Ta2Si (I4/mcm, tetragonal)
functional: WC
density of states within about 0.2 eV of the Fermi level: 0.571 states/eV per atom

Ag, (0001) surface slab, about 7 Å thick, with Au for the outermost Ag
functional: PBE+D4
computed band gap: 0.00 eV

ordered HgSe0.4Te0.6 (C2, monoclinic), (100) face, 10.3 Å film
functional: PBE
shortest distance between two atoms: 2.464 Å

In2GaSb3 (P3m1, trigonal)
functional: PET-OMat-S (machine-learned potential)
volume: 34.4 Å³/atom

antifluorite Li2Se (Fm-3m, cubic)
functional: PBE
volume: 18.0 Å³/atom
lab value: volume = 18.05 Å³/atom (diffraction)

CrSBr (Pmmn, orthorhombic), ultrathin sheet, 1 layer
functional: LDA
largest spin moment on one atom: 2.711 μB

CaCdBr4 (C2/m, monoclinic), ultrathin sheet, 2 layers
functional: r2SCAN+D3(BJ)
computed smallest direct gap: 3.895 eV

bridgmanite (MgSiO3), neutral oxygen monovacancy (next to 2 Si), 40-atom cell
functional: LDA
computed widest gap near the Fermi level: 2.966 eV
computed gap between filled and empty levels: 2.966 eV
lab value: undoped MgSiO3 (enstatite, Pbca): band gap = 8.8 eV (300 K, normal-incidence specular reflectance)

wurtzite HgSe, (11-20) face, 10.9 Å film
functional: r2SCAN
ionization potential: 5.56 eV
lab value: HgSe (F-43m): ionisation energy = 5.8 eV (photoelectric threshold)

HfSn3Se8 (P2/m), Te substituting for Se (site 3 of 4), 1 in 16
functional: PBE+D3(BJ)
substitution energy: 0.47 eV

CoAgCu (P21/m), (010) surface, 6.7 Å film
functional: EAM (force field)
surface energy: 1.41 J/m2

ordered In0.6Al0.4P0.8Sb0.2 (Cm, monoclinic)
functional: PBEsol
remark: without LO-TO splitting
highest zone-center phonon: 415 cm-1

rock-salt ZnO, (001) face, 8.5 Å film
functional: WC
ionization potential: 5.21 eV
lab value: ZnO (P63mc): ionisation energy = 7.82 eV (photoemission threshold)

tetradymite-type Sb2SeTe2 (R-3m, rhombohedral), ultrathin sheet, 3 layers
functional: RPBE+D3(BJ)
computed band gap: 0.30 eV
lab value: bulk Sb2SeTe2 (R-3m): band gap = 0.34 eV (296 K, optical transmission)

Si3CGe2 (P3m1, trigonal), (11-20) face, 3.6 Å film
functional: PBEsol
electron affinity: 4.41 eV

ordered Si0.5Sn0.5 (P-6m2, hexagonal)
functional: PBEsol
remark: doubtful: the gap is so narrow that the bands may be crossed or inverted
computed band gap: 0.07 eV